trigonal MgN2Zn2 (P-3m1) by hybrid DFT (HSE06) => calculated band gap 1.4 eV
orthorhombic Ca4O32TcV8Zr3 (Fmm2) by HSEsol => calculated band gap 2.8 eV
rhombohedral CY5 (R-3m) by DFT (r2SCAN) => calculated band gap 0.0 eV
CuP2 (P21/c) by hybrid DFT (HSE06) => calculated band gap 1.5 eV [observed: band gap 1.51 eV (optical absorption edge at room temperature)]
Hf7Zr(CN2)16 (C2) by r2SCANh => calculated band gap 3.7 eV
cubic F12P4Pd (I-43m) by r2SCAN+rVV10 => calculated band gap 5.0 eV
Cu2Ga2Te3S (C2) by hybrid DFT (HSE06) => calculated band gap 1.5 eV
La2Y3Ru2 (C2/c) by hybrid DFT (HSE06) => calculated band gap 0.0 eV
ZnBeGe2N4 (I-4) by hybrid DFT (HSE06) => calculated band gap 3.8 eV
monoclinic Ga2Se5 (Cc) by hybrid DFT (HSE06) => calculated band gap 2.1 eV
tetragonal Al5Rh4Ta (P4/mmm) by DFT (r2SCAN) => calculated band gap 0.0 eV
kesterite-type Ag2GeS4Zn by an optimally tuned hybrid with spin-orbit coupling => calculated band gap 2.5 eV [observed: Ag2GeS4Zn (phase not stated): band gap 2.5 eV (powder)]
high-temperature clinoenstatite (MgSiO3) (C2/c) by hybrid DFT (HSE06) => calculated band gap 6.6 eV [observed: MgSiO3 (enstatite, Pbca): band gap 8.8 eV (300 K, normal-incidence specular reflectance)]
hexagonal LaNiSb (P6_3/mmc) by HSE06 with spin-orbit coupling => calculated band gap 0.0 eV
rhombohedral I2La2Sb (R-3m) by rev-vdW-DF2 => calculated band gap 0.0 eV
tetragonal B2Hf3Ir5 (P4/mbm) by r2SCAN+rVV10 => calculated band gap 0.0 eV
Ca16Mg7TiBi16 (P1) by r2SCAN+rVV10 => calculated band gap 0.5 eV
monoclinic MnNbSe5 (P2_1/m) by r2SCAN+rVV10 => calculated band gap 0.0 eV
hexagonal Au2Mg5 (P6_3/mmc) by DFT (r2SCAN) => calculated band gap 0.0 eV
monoclinic As8O32SnSr3Zr4 (Cm) by r2SCANh => calculated band gap 4.7 eV
orthorhombic Co2InTh2 (Cmmm) by r2SCAN+rVV10 => calculated band gap 0.0 eV
scheelite-type O4SrW, start: r²SCAN by GW (G0W0@r2SCAN) => calculated band gap 7.0 eV
trigonal ordered MoSe0.5S1.5 (P3m1) by r2SCAN+D4 => calculated band gap 0.8 eV [observed: MoSe0.5S1.5 (alloy, P63/mmc): optical gap 1.79 eV (1 layer, photoluminescence)]
monoclinic Ca2O8Ti3 (C2/m) by DD-RSH-CAM => calculated band gap 5.9 eV